| compound | space group | system | theory | result | experiment |
|---|---|---|---|---|---|
| AlGaSi2O6 | P31m, trigonal | - | rMS-RPBEl | cell volume per atom 11.7 Å³ per atom | - |
| TiAs2O6F2 | P-3, trigonal | - | PBEsol+DMFT | max. long-lived d moment (PM state) 0.000 μB; highest instantaneous on-site magnetic moment of the d electrons 1.155 μB | - |
| Zn2Cd3HgO6 (zinc cadmium mercury oxide) | P1, triclinic | - | MACE-MPA-0+D3(BJ) (machine-learned potential) | bulk modulus 107 GPa | - |
| BaVAsO6 | P312 | - | r²SCAN | conduction-band effective mass 1.11 m0 | - |
| intermetallic NbTaAl6 | C2/m, monoclinic | - | PBEsol | bulk modulus 136 GPa | - |
| SrYSi | I4/mmm | on the lattice of SrYGa | HSE06 | calculated Eg 0.00 eV | - |
| PtMn | P4/mmm | -1.6% uniaxial strain along [001] | r²SCAN | calculated Eg 0.00 eV | unstrained PtMn (P4/mmm): band gap 0 eV (metallic, no gap) |
| Hf3Se4Te2 | C2/m, monoclinic | (100)-plane biaxial strain: -4.5%, cell clamped out of plane | r2SCAN+D3(BJ) | mean density of states in a window of roughly ±0.2 eV centred on EF 0.143 states/eV per atom; energy relative to the unstrained structure 35.77 meV per atom; average in-plane normal stress (+ tensile, − compressive) -5.008 GPa | - |
| MgBeZnSe3 (magnesium beryllium zinc selenide) | P3m1, trigonal | - | PBEsol | elastic stiffness coefficient c13 37.59 GPa; elastic stiffness coefficient c33 125.9 GPa; elastic stiffness coefficient c44 17.40 GPa; polycrystalline Poisson's ratio ν (Hill average) 0.325; longitudinal wave velocity of the polycrystalline aggregate 4.651 km/s; aggregate shear-wave velocity VS 2.368 km/s | - |
| Mg5STe4 | I-4, tetragonal | - | PET-MAD-S 1.6 (machine-learned potential) | cell volume per atom 31.1 Å³ per atom | - |
| intermetallic MgRuSn | Pmmm, orthorhombic | - | LDA | calculated Eg 0.00 eV | - |
| intermetallic KNaSrSn | F-43m, cubic | - | HSE06 | calculated lowest direct band-gap energy E_dir 1.318 eV | - |